Computed values

Ga9 Mg1 Y2 [P4/mmm] by r²SCAN → cell volume per atom 18.7 Å^3/atom
Au7 Bi2 Ge1 [P4̄m2] by r²SCAN → cell volume per atom 21.0 Å^3/atom
Ti2Ni3PdAl2 [P-4m2] by r²SCAN → cell volume per atom 13.2 Å^3/atom
Ce1 Fe4 Sb12 [Im3̄] by r²SCAN → cell volume per atom 22.4 Å^3/atom
C₄H₁₈Cl₂CuN₁₀O₂ [P1̄] by r2SCAN+rVV10 → cell volume per atom 9.0 Å^3/atom; vs experiment: volume 9.74 Å³/atom (diffraction)
Au1 Ba1 In1 Mg2 [I4mm] by r²SCAN → cell volume per atom 27.6 Å^3/atom
Ba3 S5 Sn1 [I4/mcm] by r2SCAN+rVV10 → cell volume per atom 28.3 Å^3/atom
H2 Ni1 Sn1 Th1 [P6₃/mmc] by r²SCAN → cell volume per atom 14.0 Å^3/atom